When Sn4S5Se3 (Cm) (-3.6% uniaxial strain along [010], other dimensions held) is calculated with HSE06@PBE, the calculated direct band gap is 0.943 eV. Experiment gives unstrained SnS1.25Se0.75 (alloy, P-3m1) an optical gap of 1.71 eV (300 K, piezoreflectance).